Calculated properties

According to PET-OMat-S (machine-learned potential), CoPdGe2 (space group P21) has a modulus of rigidity (Hill average) of 31.82 GPa, a Hill Young's modulus EH of 86.63 GPa, a ν (Hill average) of 0.361, an isotropic aggregate VP of 4.032 km s⁻¹, a polycrystalline shear wave velocity of 1.881 km s⁻¹ and a Debye temperature ΘD from the average sound velocity of 259.6 K.

According to GFN1-xTB (tight binding), Ga4P3Sb (space group Amm2) (cell parameters taken from In4P3Sb) has a modulus of rigidity (Hill average) of 25.27 GPa, a Hill Young's modulus EH of 58.38 GPa, a ν (Hill average) of 0.155, an isotropic aggregate VP of 4.130 km s⁻¹, a polycrystalline shear wave velocity of 2.638 km s⁻¹ and a Debye temperature ΘD from the average sound velocity of 283.5 K.

At the PBEsol level, rock-salt CaO (space group Fm-3m) shows a modulus of rigidity (Hill average) of 80.29 GPa, a Hill Young's modulus EH of 195.7 GPa, an elastic modulus C11 of 229.3 GPa, an elastic modulus C12 of 59.28 GPa and an elastic modulus C44 of 77.28 GPa. Measurements on CaO (Fm-3m) find a shear modulus of 81.4 GPa (rock salt, 298 K, Hill average of single-crystal constants, ultrasonic pulse), a Young's modulus of 200 GPa (ceramic), a C11 of 223 GPa (NaCl type, single crystal, 298 K, adiabatic), a C12 of 59 GPa (NaCl type, single crystal, 298 K, adiabatic) and a C44 of 80.03 GPa (lime, single crystal, 298 K).

According to MACE-MPA-0+D3(BJ) (machine-learned potential), YOBiS2 (space group P4/nmm) has a modulus of rigidity (Hill average) of 32.83 GPa, a Hill Young's modulus EH of 86.10 GPa, an elastic modulus C11 of 153.3 GPa, an elastic modulus C12 of 77.88 GPa, an elastic modulus C13 of 40.26 GPa and an elastic modulus C33 of 95.69 GPa.

According to PBE, Ga3P2Bi (space group I-4m2) has a modulus of rigidity (Hill average) of 31.35 GPa, a Hill Young's modulus EH of 79.49 GPa, an elastic modulus C11 of 106.6 GPa, an elastic modulus C12 of 26.07 GPa, an elastic modulus C13 of 39.29 GPa and an elastic modulus C33 of 91.44 GPa.

At the r2SCAN level, MgGeN2 (space group P3m1) shows a modulus of rigidity (Hill average) of 78.82 GPa, a Hill Young's modulus EH of 200.0 GPa, an elastic modulus C11 of 270.2 GPa, an elastic modulus C12 of 98.99 GPa and an elastic modulus C13 of 66.88 GPa.

According to EAM (force field), Ru has a modulus of rigidity (Hill average) of 192.4 GPa, a Hill Young's modulus EH of 506.4 GPa, an elastic modulus C11 of 680.3 GPa, an elastic modulus C12 of 323.6 GPa, an elastic modulus C13 of 333.6 GPa and an elastic modulus C33 of 790.9 GPa. Measurements on it find a shear modulus of 170 GPa (hcp, 298 K, annealed), a Young's modulus of 431.49 GPa (hcp), a C11 of 563 GPa (hcp, 300 K), a C12 of 188 GPa (hcp, 300 K), a C13 of 168.2 GPa (hcp) and a C33 of 624 GPa (hcp, 300 K).

At the PET-OMat-S (machine-learned potential) level, InAs shows a modulus of rigidity (Hill average) of 26.13 GPa, a Hill Young's modulus EH of 66.56 GPa, an elastic modulus C11 of 72.17 GPa, an elastic modulus C12 of 37.38 GPa, an elastic modulus C44 of 34.33 GPa and a ν (Hill average) of 0.274. In the lab, it shows a shear modulus of 28 GPa, a Young's modulus of 74 GPa, a C11 of 83.4 GPa (cubic, single crystal, 298 K), a C12 of 45.26 GPa, a C44 of 39.59 GPa (zincblende, 298 K, n-type, ultrasound) and a Poisson's ratio of 0.282 (isotropic average of measured elastic constants).

At the PET-MAD-S 1.6 (machine-learned potential) level, Ti2SiGe (space group Pmma) (remark: doubtful: it relaxed to a cell whose proportions differ from the given one's by over 8%) shows a modulus of rigidity (Hill average) of 40.69 GPa and a Hill Young's modulus EH of 105.7 GPa.

According to PET-MAD-S 1.6 (machine-learned potential), Ga2CS (space group R-3m) has a modulus of rigidity (Hill average) of 83.16 GPa, a Hill Young's modulus EH of 210.0 GPa, an elastic modulus C11 of 286.2 GPa, an elastic modulus C12 of 81.72 GPa, an elastic modulus C13 of 70.78 GPa and an elastic modulus C33 of 309.4 GPa.

At the PET-MAD-S 1.6 (machine-learned potential) level, HfV2Nb2N5 (space group R3m) shows a modulus of rigidity (Hill average) of 101.7 GPa, a Hill Young's modulus EH of 269.2 GPa, an elastic modulus C11 of 356.7 GPa, an elastic modulus C12 of 180.6 GPa, an elastic modulus C13 of 206.7 GPa and an elastic modulus C33 of 391.4 GPa.

At the MACE-MPA-0 (machine-learned potential) level, CaHfFe4 (space group F-43m) shows a modulus of rigidity (Hill average) of 48.73 GPa, a Hill Young's modulus EH of 128.0 GPa, an elastic modulus C11 of 167.2 GPa, an elastic modulus C12 of 87.81 GPa and an elastic modulus C44 of 55.91 GPa.